Simulation summary

beta-Sn₃N₄, (0001)-oriented surface, 5.2 Å film | GGA-PBEsol | E_vac − E_VBM: 5.68 eV; vs experiment: Sn3N4 (Fd-3m): ionisation energy 5.9 eV (film)
rock-salt SnAs [Fm3̄m], (110)-oriented surface, 10.1 Å film | GGA-PBE | electron work function: 4.62 eV
YRe2SiB [Cmcm] | GGA-PBEsol | calculated energy band gap: 0.00 eV
MgCd₃Zn₄O₈ [P3m1], Mg(Zn)⁰ (site 2 of 2), 32-atom cell, from the pure elements | PBE+D3(BJ) (remark: doubtful: it includes the strain energy of another functional's geometry) | defect formation enthalpy ΔHf: -2.24 eV